(C4H6O6)(C4H4N2) (P1): calculated and measured properties

Volume
- experiment: 9.63 Å³/atom (293 K, diffraction)
- calculated, r²SCAN+rVV10: 8.82 Å³/atom
- calculated, rVV10: 9.044 Å³/atom
- calculated, r²SCAN+D3(BJ): 8.949 Å³/atom
- calculated, HSE06+D3: 9.13 Å³/atom
- calculated, PET-MAD-S 1.6+D3(BJ) (machine-learned potential): 9.018 Å³/atom